DFT results

| Crystal | Space group | Case | Functional | Remark | Result | expt. |
|---|---|---|---|---|---|---|
| ScCu3 | Fm-3m | on the lattice of ScZn3 | DFT-HSE06 | - | density of states within about 0.2 eV of the Fermi level 0.571 states/eV per atom; mean Fermi velocity 6.142 10⁵ m/s | - |
| L10 FePt | P4/mmm | at 6 GPa | r2SCAN+SOC | - | density of states within about 0.2 eV of the Fermi level 0.595 states/eV per atom; largest spin moment on one atom 3.212 μB; largest orbital moment on one atom, in size 0.057 μB | FePt (P4/mmm): ordered moment 2.8 μB (for Fe, by neutron diffraction, on a bulk sample) |
| Hf2RhCu3 | P4mm | at 8 GPa | r2SCAN+rVV10 | - | density of states within about 0.2 eV of the Fermi level 0.458 states/eV per atom | - |
| BaPdSnSi2 | I4mm | - | optB88-vdW | - | density of states within about 0.2 eV of the Fermi level 0.375 states/eV per atom | - |
| cadmium cobalt phosphide (CdCo2P2) | No. 139 | - | DFT-r2SCAN | - | density of states within about 0.2 eV of the Fermi level 0.609 states/eV per atom | - |
| LiCu3 intermetallic | No. 221 | +2.4% shear strain between [110] and [001] | vdW-DF2 | - | density of states within about 0.2 eV of the Fermi level 0.361 states/eV per atom; energy relative to the unstrained cell 1.026 meV/atom; shear stress 0.975 GPa | - |
| PtPd2In intermetallic | No. 123 | - | DFT-PBEsol | - | density of states within about 0.2 eV of the Fermi level 0.807 states/eV per atom; mean Fermi velocity 3.615 10⁵ m/s; shear modulus (Hill average) 58.26 GPa; Young's modulus (Hill average) 158.7 GPa; elastic constant C11 238.3 GPa; elastic constant C12 163.4 GPa | - |
| tetragonal SRO | No. 140 | +0.5% biaxial strain in the (110) plane | DFT-PBEsol | - | density of states within about 0.2 eV of the Fermi level 0.512 states/eV per atom; spin polarisation near the Fermi level -17.48 %; largest spin moment on one atom 0.977 μB; energy relative to the unstrained cell 0.655 meV/atom; mean in-plane stress, positive in tension 1.849 GPa | unstrained SrRuO3 (perovskite, Pnma): ordered moment 1.4 μB (for Ru, neutron diffraction) |
| tantalum silicide (Ta3Si) | No. 139 | - | DFT-r2SCAN | - | density of states within about 0.2 eV of the Fermi level 0.873 states/eV per atom; Drude plasma energy (mean over directions) 4.912 eV; Drude plasma energy (in the basal plane) 5.441 eV; Drude plasma energy (along c) 3.632 eV; resistivity times mean free path, ρλ (mean over directions) 10.43 10⁻¹⁶ Ω m²; resistivity times mean free path, ρλ (in the basal plane) 9.082 10⁻¹⁶ Ω m² | - |
| MoMn2Pt intermetallic | No. 123 | on the lattice of CrMn2Pt | optB88-vdW | doubtful | density of states within about 0.2 eV of the Fermi level 0.795 states/eV per atom; mean Fermi velocity 4.068 10⁵ m/s; spin polarisation near the Fermi level -25.48 %; largest spin moment on one atom 1.095 μB | - |
| Co3Ag2Al intermetallic | No. 12 | - | rev-vdW-DF2 | - | density of states within about 0.2 eV of the Fermi level 0.877 states/eV per atom; spin polarisation near the Fermi level -60.23 %; largest spin moment on one atom 1.670 μB | - |
| Ti4Cr intermetallic | No. 87 | on the lattice of V4Cr | OFR2 | - | density of states within about 0.2 eV of the Fermi level 1.184 states/eV per atom | - |
| Cr2CSn | No. 194 | - | DFT-HSE06 | - | density of states within about 0.2 eV of the Fermi level 0.164 states/eV per atom; spin polarisation near the Fermi level 1.52 %; largest spin moment on one atom 2.998 μB | - |
| NbIr5Al4 intermetallic | No. 123 | - | DFT-PBEsol | - | density of states within about 0.2 eV of the Fermi level 0.202 states/eV per atom; shear modulus (Hill average) 139.4 GPa; Young's modulus (Hill average) 354.1 GPa; elastic constant C11 452.6 GPa; elastic constant C12 140.2 GPa; elastic constant C13 180.9 GPa | - |
| tin germanide (Sn2Ge3) | No. 160 | - | r2SCAN-L | - | density of states within about 0.2 eV of the Fermi level 0.037 states/eV per atom | - |
| Pd2InSn intermetallic | No. 123 | - | N12 | - | density of states within about 0.2 eV of the Fermi level 0.321 states/eV per atom; Drude plasma energy (mean over directions) 6.550 eV; Drude plasma energy (in the basal plane) 6.770 eV; Drude plasma energy (along c) 6.086 eV; resistivity times mean free path, ρλ (mean over directions) 11.24 10⁻¹⁶ Ω m²; resistivity times mean free path, ρλ (in the basal plane) 10.62 10⁻¹⁶ Ω m² | - |
| Mg3Cd intermetallic | No. 221 | - | DFT-HSE06 | - | density of states within about 0.2 eV of the Fermi level 0.379 states/eV per atom | - |
| Ba2Hg3Ga intermetallic | No. 25 | - | optB88-vdW | doubtful | density of states within about 0.2 eV of the Fermi level 0.573 states/eV per atom | - |
| ScPt2Ga intermetallic | No. 139 | - | HSE12s | - | density of states within about 0.2 eV of the Fermi level 0.136 states/eV per atom | - |
| Nb2Pd intermetallic | No. 140 | - | DFT (LDA) | doubtful: the average over energy may be far from the value at the Fermi level itself, and can even change the other way | density of states within about 0.2 eV of the Fermi level 1.139 states/eV per atom | - |
| Mg2ZrLi intermetallic | No. 123 | on the lattice of Mg2ZrCu | WC | - | density of states within about 0.2 eV of the Fermi level 0.737 states/eV per atom; mean Fermi velocity 4.428 10⁵ m/s | - |
| D022 VPd3 | I4/mmm | +4.5% shear strain between [100] and [001] | DFT (LDA) | - | density of states within about 0.2 eV of the Fermi level 0.862 states/eV per atom; mean Fermi velocity 2.842 10⁵ m/s; largest spin moment on one atom 0.000 μB; energy relative to the unstrained cell 11.52 meV/atom; shear stress 5.983 GPa | - |
| NbBS | R-3m | on the lattice of NbBSe | r2SCAN+D3(BJ)-ATM | - | density of states within about 0.2 eV of the Fermi level 0.176 states/eV per atom | - |
| HfGe2 | Fddd | on the lattice of TiGe2 | DFT-r2SCAN | - | density of states within about 0.2 eV of the Fermi level 0.260 states/eV per atom | - |
| tantalum cobalt phosphide (Ta4CoP) | No. 97 | - | DFT-PBEsol | - | density of states within about 0.2 eV of the Fermi level 0.549 states/eV per atom; shear modulus (Hill average) 138.0 GPa; Young's modulus (Hill average) 349.4 GPa; elastic constant C11 423.7 GPa; elastic constant C12 173.3 GPa; elastic constant C13 153.2 GPa | - |
| BaPt2Zn2 intermetallic | No. 139 | at 1 GPa | DFT-HSE06 | - | density of states within about 0.2 eV of the Fermi level 0.269 states/eV per atom | - |
| HfTiSe2Te2 | P3m1 | - | r2SCAN+SOC | - | density of states within about 0.2 eV of the Fermi level 0.286 states/eV per atom | - |
| TaPt2 intermetallic | No. 139 | - | TPSS | - | density of states within about 0.2 eV of the Fermi level 0.412 states/eV per atom; mean Fermi velocity 5.094 10⁵ m/s | - |
| scandium aluminum oxide (Sc3AlO) | No. 65 | - | DFT-HSE06 | - | density of states within about 0.2 eV of the Fermi level 0.403 states/eV per atom | - |
| GePbCSn | No. 115 | - | DFT (LDA) | - | density of states within about 0.2 eV of the Fermi level 0.208 states/eV per atom | - |
| L12 Ni3Ge | - | - | DFT-PBEsol | - | density of states within about 0.2 eV of the Fermi level 0.589 states/eV per atom; mean Fermi velocity 1.440 10⁵ m/s | - |
| Fe4Pd5 | I4/mmm | - | DFT-HSE06 | doubtful: it relaxed to a cell whose proportions differ from the given one's by over 8% | density of states within about 0.2 eV of the Fermi level 0.275 states/eV per atom; spin polarisation near the Fermi level -21.95 %; largest spin moment on one atom 3.584 μB | - |